DFT results

Task: estimate the PBE result for orthorhombic CuTe.
Answer: volume 25.5 Å³/atom
Experiment gives CuTe (Pmmn) a volume of 21.37 Å³/atom (diffraction).

Q: What does PBE+D3 give for L12 TaRh3 (Pm-3m)?
A: The volume is 14.3 Å³/atom.
As measured, it has a volume of 14.38 Å³/atom (diffraction).

Q: What does HSE06 give for Na2Zn3(SeO3)4 (C2/c)?
A: The volume is 14.8 Å³/atom.
In the lab, Na2Zn3(SeO3)4 (C2/c) shows a volume of 14.16 Å³/atom (293 K, diffraction).

Q: What does LDA give for TiRh3 (Pm-3m)?
A: The volume is 13.4 Å³/atom.
In experiments on it, the volume is 13.96 Å³/atom (diffraction).